{"formula": "monoclinic Pt3PdSi4", "sg": "#6", "xc": "PBEsol", "a-axis length [angstrom]": 5.576, "cell parameter along the b axis [angstrom]": 3.567, "unit-cell parameter c [angstrom]": 5.958, "crystal density [g/cm3]": 11.27, "avg. NN distance rNN [angstrom]": 2.424, "β (conventional cell) [degrees]": 90.09}
{"formula": "trigonal CdZn5Te6", "sg": "#156", "xc": "r²SCAN", "bulk modulus K [GPa]": 47}
{"formula": "rock-salt sodium chloride", "sg": "#225", "case": "+2% axial strain in the [001] direction", "xc": "HSE06@PBE", "computed minimum direct energy gap [eV]": 6.426, "observed": "unstrained NaCl (Fm-3m): band gap = 8.5 eV"}
{"formula": "cubic germanium", "sg": "#206", "xc": "PBE", "mean atomic volume [Å^3/atom]": 22, "observed": "Ge (Fd-3m): volume = 22.63 Å³/atom (diffraction)"}
{"formula": "tetragonal PdIrGe", "sg": "#129", "xc": "SevenNet-l3i5 (machine-learned potential)", "remark": "without LO-TO splitting", "maximum zone-center phonon frequency (no LO-TO splitting) [cm-1]": 248}
{"formula": "monoclinic RuCo2NiSi8", "sg": "#10", "case": "-0.5% (001) biaxial strain", "xc": "PET-OMat-S (machine-learned potential)", "total energy per atom referenced to zero strain [meV/atom]": 0.379, "⟨σ∥⟩ (tension positive) [GPa]": -0.836}
{"formula": "rhombohedral In2Ga5P7", "sg": "#160", "case": "uniaxial [1-100] strain of +4.5%, laterally clamped", "xc": "PET-OMAD-S+D3(BJ) (machine-learned potential)", "total energy per atom referenced to zero strain [meV/atom]": 17.37, "tension-positive uniaxial stress [GPa]": 5.714}
{"formula": "orthorhombic PtPdGeSi", "sg": "#31", "case": "+1% axial strain in the [001] direction", "xc": "PET-OMat-S (machine-learned potential)", "total energy per atom referenced to zero strain [meV/atom]": 0.556, "tension-positive uniaxial stress [GPa]": 1.147}
{"formula": "tetragonal ZnGeSi2N4", "sg": "#82", "xc": "PBEsol", "crystal density [g/cm3]": 4.643, "avg. NN distance rNN [angstrom]": 1.857, "a-axis length [angstrom]": 4.690, "unit-cell parameter c [angstrom]": 8.137, "mean distance between the zinc site and the 4 closest atoms [angstrom]": 2.119}
{"formula": "cubic Mn2Ta2O7", "sg": "#227", "case": "↑↓↑↓ spin stacking of (001) planes", "xc": "PBEsol+U", "highest spin moment of any atom [μ_B]": 4.671, "energy relative to the FM-initialized state [meV per Mn atom]": -2.48}
{"formula": "fluorite CdF2", "sg": "Fm-3m", "case": "at 12 GPa", "xc": "PET-OMAD-S (machine-learned potential)", "mean atomic volume [Å^3/atom]": 12, "observed": "CdF2 (Fm-3m) at ambient pressure: volume = 13.03 Å³/atom (diffraction)"}
{"formula": "trigonal ordered TiS0.5Se1.5", "sg": "#156", "xc": "r²SCAN", "DOS within ~0.2 eV of EF [states/eV per atom]": 0.217}
{"formula": "trigonal C3Si", "sg": "#156", "case": "[0001], [1-100] shear strain component = +2.4%", "xc": "GFN1-xTB (tight binding)", "total energy per atom referenced to zero strain [meV/atom]": 2.721, "tangential stress [GPa]": 4.370}
{"formula": "cubic cuprous oxide", "sg": "#224", "xc": "HSE06", "computed bandgap [eV]": 2.0, "observed": "band gap = 2.1 eV (298 K)"}
{"formula": "monoclinic Al5InAs6", "sg": "#8", "xc": "HSE06@PBE", "computed bandgap [eV]": 2.1}
{"formula": "orthorhombic ordered Ta0.25Nb0.75P", "sg": "#25", "xc": "MACE-MPA-0+D3(BJ) (machine-learned potential)", "remark": "without LO-TO splitting", "maximum zone-center phonon frequency (no LO-TO splitting) [cm-1]": 330}
{"formula": "Zn2Hg4S3Te3", "sg": "P3m1", "xc": "PET-MAD-S 1.6 (machine-learned potential)", "minimum optical phonon frequency ω_min at the Γ point (imaginary modes negative) [cm-1]": 15.08}
{"formula": "TiW2", "sg": "I4/mmm", "xc": "PBE", "DOS within ~0.2 eV of EF [states/eV per atom]": 0.982, "Fermi-surface average of vF [10⁵ m/s]": 4.227, "VRH shear modulus G [GPa]": 58.36, "polycrystalline Young's modulus (Hill) [GPa]": 160.4, "single-crystal elastic constant C11 [GPa]": 329.8, "single-crystal elastic constant C12 [GPa]": 160.0}
{"formula": "hexagonal aluminum antimonide", "sg": "#187", "case": "using the InSb cell parameters", "xc": "PBE", "avg. NN distance rNN [angstrom]": 3.395, "mean distance between the aluminum site and the 12 closest atoms [angstrom]": 3.396}
{"formula": "cubic ReRu2Si", "sg": "#225", "xc": "r²SCAN", "remark": "doubtful", "mean atomic volume [Å^3/atom]": 14}
{"formula": "TaWTe3S", "case": "freestanding sheet", "xc": "HSE06", "E_vac − EF [eV]": 5.2}
{"formula": "ZrC", "sg": "P63/mmc", "xc": "r2SCAN+rVV10", "bulk modulus K [GPa]": 231, "observed": "ZrC (Fm-3m): bulk modulus = 206 GPa (298 K)"}
{"formula": "cooperite (platinum(II) sulfide)", "case": "+3% (100) biaxial strain", "xc": "LDA", "minimum optical phonon frequency ω_min at the Γ point (imaginary modes negative) [cm-1]": 103.0}
{"formula": "rhombohedral ordered In1.5Ga0.5O3", "sg": "#146", "case": "-1% (0001) biaxial strain", "xc": "PET-OMat-S (machine-learned potential)", "total energy per atom referenced to zero strain [meV/atom]": 2.477, "⟨σ∥⟩ (tension positive) [GPa]": -3.251}
{"formula": "trigonal Pb2Bi2Se5", "sg": "#164", "case": "+1% (0001) biaxial strain", "xc": "GFN1-xTB (tight binding)", "total energy per atom referenced to zero strain [meV/atom]": 1.315, "⟨σ∥⟩ (tension positive) [GPa]": 0.807}
{"formula": "hexagonal titanium nitride", "sg": "#194", "case": "+2% axial strain in the [11-20] direction", "xc": "CHGNet 0.3.0 (machine-learned potential)", "mean atomic volume [Å^3/atom]": 10, "observed": "unstrained TiN (Fm-3m): volume = 9.51 Å³/atom (diffraction)"}
{"formula": "epsilon-gallium telluride", "xc": "PBE+D3(BJ)", "minimum optical phonon frequency ω_min at the Γ point (imaginary modes negative) [cm-1]": 20.59}
{"formula": "monoclinic ZnTeO4", "sg": "#13", "xc": "PBE", "crystal density [g/cm3]": 6.070, "avg. NN distance rNN [angstrom]": 1.944, "a-axis length [angstrom]": 4.780, "cell parameter along the b axis [angstrom]": 5.767, "unit-cell parameter c [angstrom]": 5.120, "β (conventional cell) [degrees]": 95.00}
{"formula": "orthorhombic TaRuIrCo", "sg": "#47", "case": "-0.8% axial strain in the [100] direction", "xc": "PBEsol", "mean atomic volume [Å^3/atom]": 14}
{"formula": "hexagonal ordered W0.5Mo0.5Co3", "sg": "#187", "case": "-1% (0001) biaxial strain", "xc": "PBEsol", "mean atomic volume [Å^3/atom]": 11}
{"formula": "trigonal ordered HfS1.5Se0.5", "sg": "#156", "case": "pressure: 8 GPa", "xc": "HSEsol", "remark": "doubtful: the step to a band edge, which was taken from another method's bands, may not hold here", "computed bandgap [eV]": 0.5}
{"formula": "PbCdBr4", "case": "freestanding sheet, isotropic in-plane strain of +1%", "xc": "WC", "CBM effective mass [m_0]": 0.55}